Computed values

ScAgO2 [No. 194] was studied in PET-MAD-S 1.6 (machine-learned potential), where its average volume per atom equals 13.8 Å³ per atom.
ilmenite-type MgSnO3 [No. 148] was studied in revPBE (remark: doubtful), where its reciprocal of the direction-averaged inverse hole effective mass equals 1.914 m0.
rock-salt ZrC [No. 225] (biaxially strained by +3% in the (001) plane, cell otherwise fixed) was studied in DFT-PBEsol, where its bulk resistivity at room temperature equals 21.8 uOhm cm. Experimentally, unstrained ZrC (Fm-3m) has a resistivity of 42 μΩ cm (298 K).
PtS [No. 131] was studied in optB88-vdW, where its average volume per atom equals 19.1 Å³ per atom. In the lab, PtS (P42/mmc) shows a volume of 18.36 Å³/atom (diffraction).
TiTaCu2 [No. 225] was studied in EAM (force field) (remark: without LO-TO splitting), where its highest optical phonon frequency at Γ equals 258 1/cm.
Within PBE+D4, Al [No. 225] (at 10 GPa) is found to have a calculated energy gap of 0.00 eV. As measured, Al (Fm-3m) at ambient pressure has a band gap of 0 eV (a metal, no gap).
bcc Na was studied in DFT-PBEsol, where its density of states N(E) averaged over approximately E_F ± 0.2 eV equals 0.456 states/eV per atom, its average v_F equals 10.68 10⁵ m/s, its Hill-averaged shear modulus G_H equals 2.76 GPa, its aggregate Young's modulus Y (VRH) equals 7.43 GPa, its C11 equals 8.86 GPa and its C12 equals 7.53 GPa. Experimentally, it has a shear modulus of 2.53 GPa (bcc, 298 K), a Young's modulus of 6.8 GPa (bcc, 298 K), a C11 of 7.4 GPa (bcc, 298 K) and a C12 of 6.3 GPa (single crystal, 298 K).
α-Zr2N2S (biaxially strained by +2% in the (0001) plane) was studied in DFT-HSE06, where its calculated smallest direct gap equals 2.528 eV.
Within PET-OMAD-S (machine-learned potential), SrLiP [P63/mmc] (remark: without LO-TO splitting) is found to have a highest optical phonon frequency at Γ of 411 1/cm.
Ti3AlB [No. 221] (in the Ti3AlC lattice) was studied in DFT-r2SCAN, where its bulk resistivity at room temperature equals 40.2 uOhm cm.
TaVC2 [P-6m2] was studied in DFT-r2SCAN, where its ρλ figure of merit for basal-plane transport equals 11.33 10⁻¹⁶ Ω m² and its ρ × λ parallel to the c axis equals 5.843 10⁻¹⁶ Ω m².
VNb3N4 [No. 187] was studied in DFT (LDA), where its density of states N(E) averaged over approximately E_F ± 0.2 eV equals 0.153 states/eV per atom.
B1 ScSb (at 3 GPa) was studied in DFT-PBEsol, where its density of states N(E) averaged over approximately E_F ± 0.2 eV equals 0.186 states/eV per atom, its average v_F equals 7.126 10⁵ m/s, its Hill-averaged shear modulus G_H equals 39.78 GPa, its aggregate Young's modulus Y (VRH) equals 103.0 GPa, its C11 equals 199.0 GPa and its C12 equals 26.11 GPa.
Within AM05, B2 ZrRu [Pm-3m] is found to have a Debye temperature from elastic constants of 393.9 K.
Within DFT-PBEsol, Heusler ScPd2Sn [No. 225] is found to have a bulk elastic modulus of 142 GPa.
Within GW (G₀W₀@PBEsol), BeS [No. 216] (in the BeSe lattice) is found to have a calculated smallest direct gap of 5.936 eV.
Within DFT-r2SCAN, cubic TaC is found to have a λ of 0.978 and an electron mean free path (EMFP) at 300 K of 3.634 nm. As measured, it has an electron–phonon coupling constant of 0.62.
GeO2 [No. 9] was studied in MACE-MPA-0 (machine-learned potential), where its average volume per atom equals 17.2 Å³ per atom. As measured, GeO2 (P42/mnm) has a volume of 9.23 Å³/atom (diffraction).
zinc-blende ZnO (biaxially strained by +1.5% in the (001) plane) was studied in r2SCAN+rVV10, where its average volume per atom equals 11.8 Å³ per atom. As measured, unstrained ZnO (P63mc) has a volume of 11.90 Å³/atom (293 K, diffraction).
ThCr2Si2-type LaPd2As2 was studied in PET-OMAD-S (machine-learned potential), where its average volume per atom equals 19.1 Å³ per atom.
Within DFT-PBEsol, ZrAl3 [No. 221] (in the ZrIr3 lattice) is found to have an electron mean free path (EMFP) at 300 K of 14.87 nm.
Within GFN1-xTB (tight binding), TiS [No. 129] is found to have a density of states N(E) averaged over approximately E_F ± 0.2 eV of 4.363 states/eV per atom, an average v_F of 0.643 10⁵ m/s, a C11 of 95.63 GPa, a C12 of 74.02 GPa, a C13 of 86.82 GPa and a C33 of 184.1 GPa.
NaCl-type BaSe was studied in rev-vdW-DF2, where its average volume per atom equals 37.1 Å³ per atom. In the lab, it shows a volume of 35.94 Å³/atom (diffraction).
low quartz (SiO2) (+2.4% [0001] uniaxial strain) was studied in BKS (force field), where its strain-induced change in total energy equals 2.276 meV/atom and its σ (uniaxial, tension positive) equals 2.371 GPa.
cubic diamond (C) (+1.6% strain along the [001] axis, no transverse cell relaxation) was studied in GFN1-xTB (tight binding), where its CBM effective mass equals 0.38 m0. As measured, unstrained C (diamond, Fd-3m) has an electron mass of 0.386 m_e (single crystal, conductivity, time-resolved cyclotron resonance).
Within DFT-PBEsol, wurtzite BP [P63mc] is found to have an average volume per atom of 11.5 Å³ per atom. When BP (F-43m) is measured, the volume is 11.68 Å³/atom (diffraction).
Within DFT-PBEsol, VCr3 [Fm-3m] is found to have a density of states N(E) averaged over approximately E_F ± 0.4 eV of 0.596 states/eV per atom, a Hill-averaged shear modulus G_H of 107.9 GPa, an aggregate Young's modulus Y (VRH) of 284.6 GPa, a highest Γ-point phonon frequency of the simulation cell of 333.0 1/cm, a Poisson's ratio (Voigt–Reuss–Hill average) of 0.319 and a longitudinal acoustic velocity (polycrystalline average) of 7.366 km/s.
Within PET-OMAD-S (machine-learned potential), ScInSi2O7 [C2] is found to have a shear sound speed (polycrystalline) of 3.936 km/s and a Debye temperature from elastic constants of 576.8 K.
Within AM05, cubic Nb3Sn is found to have a density of states N(E) averaged over approximately E_F ± 0.4 eV of 1.208 states/eV per atom.
TaRuRhAl [No. 99] was studied in DFT-PBEsol, where its C13 equals 198.4 GPa, its C33 equals 309.8 GPa, its C44 equals 112.5 GPa, its unscreened plasma energy averaged over polarisation directions equals 5.023 eV, its in-plane Drude plasma frequency equals 4.903 eV and its ħω_p,c equals 5.256 eV.
ZnGeN2 [No. 166] (biaxially strained by -0.5% in the (0001) plane) was studied in DFT-PBEsol, where its lattice constant a equals 2.940 Å, its lattice parameter c equals 15.09 Å, its volumetric mass density equals 7.325 g/cm³, its average nearest-neighbour interatomic distance equals 2.071 Å, its shortest Ge–neighbor distance in the first coordination shell equals 2.026 Å and its longest Ge–neighbour distance in the first coordination sphere equals 2.026 Å.
antifluorite Rb2Se (biaxially strained by -2.25% in the (001) plane) was studied in DFT (LDA), where its CBM effective mass equals 0.30 m0.